La6Mn4P4O7 (space group P-4m2) by r2SCAN -> largest atom-resolved magnetic moment 3.72 μB, magnetization 0.00 T, ferromagnetic stabilization energy relative to the lowest competing magnetic order -553 meV per magnetic atom
Cs2Se3 (space group Cmc21) by PBE -> calculated lowest direct bandgap 0.86 eV
Cs2Rb7I9 (space group Amm2) by r2SCAN -> average volume per atom 58.0 Å³/atom
LaHfTaO6 (space group Cm) by HSE06 -> calculated lowest direct bandgap 5.18 eV, D_calc 8.57 g cm⁻³, signed distance to the hull of all other phases (positive above) 145 meV atom⁻¹
Co2Mn3F10 (space group C2/m) by r2SCAN+U -> formation enthalpy -2.68 eV atom⁻¹
Li2ZnBO2(BO3) (space group Cmc21), gap: HSE06, wavelength: 589, thickness: 500 by an independent-particle absorption spectrum (r2SCAN, shifted to HSE06's gap) -> Abbe value 63.3
lithium tetrahydroxyborate (LiH4BO4) (space group I-4) by HSE06 -> calculated lowest direct bandgap 7.44 eV
Rb2Fe5O8 (space group C2) by r2SCAN -> largest atom-resolved magnetic moment 3.53 μB, magnetization 0.19 T, ferromagnetic stabilization energy relative to the lowest competing magnetic order -250.3 meV per magnetic atom
HfTa2V6 (space group I41/amd) by PBE -> formation enthalpy -0.05 eV atom⁻¹
Lu4Hf4Ni2Al9 (space group P-6m2) by r2SCAN -> D_calc 8.54 g cm⁻³, signed distance to the hull of all other phases (positive above) 33 meV atom⁻¹, E_coh per atom 4.95 eV atom⁻¹, D(EF) 0.70 per eV per atom
MgUF6 (space group R-3) by r2SCAN+rVV10 -> net spin moment 0.25 Bohr magnetons per atom
rhodium(III) oxide hydroxide (RhO(OH)) (space group Pmn21) by optB86b-vdW -> formation enthalpy -0.97 eV atom⁻¹
Dy2SeSCl2 (space group Pmm2) by vdW-DF3-opt2 (remark: 4f moments left out) -> net spin moment 0.00 Bohr magnetons per atom
NaZn2AlO4 (space group I-4) by HSE06 -> average volume per atom 11.9 Å³/atom
KZn2(BO3)Cl2 (space group R32) by HSE06 -> average volume per atom 21.1 Å³/atom
lutetium orthoborate (LuBO3) (space group P212121) by PBE -> average volume per atom 10.1 Å³/atom; vs measured: LuBO3 (R-3c): volume = 11.31 Å³/atom (diffraction)
O4N3H9S2 (space group P1), NSP calculation by r2SCAN+D4 -> formation enthalpy -0.64 eV atom⁻¹
CuZrF6 (space group I4/mmm) by r2SCAN -> formation enthalpy -3.17 eV atom⁻¹
CsTaTe3 (space group Cmc21) by r2SCAN -> formation enthalpy -0.77 eV atom⁻¹
KTl2Ag3S3 (space group P4/nmm) by r2SCAN+rVV10 -> calculated band gap Eg 0.97 eV
cobalt(III) fluoride (CoF3) (space group I4/m) by r2SCAN+U -> average volume per atom 13.3 Å³/atom; vs measured: CoF3 (R-3c): volume = 12.09 Å³/atom (diffraction)
LiNiCr3S6 (space group R3) by r2SCAN -> D_calc 3.88 g cm⁻³, E_coh per atom 4.15 eV atom⁻¹
SrAgAs (space group P63/mmc) by PBE -> D_calc 5.87 g cm⁻³, signed distance to the hull of all other phases (positive above) -75 meV atom⁻¹, E_coh per atom 3.17 eV atom⁻¹, D(EF) 0.01 per eV per atom
CsCoF4 (space group Pmma) by r2SCAN+U -> average volume per atom 16.2 Å³/atom; vs measured: CsCoF4 (I-4c2): volume = 16.69 Å³/atom (diffraction)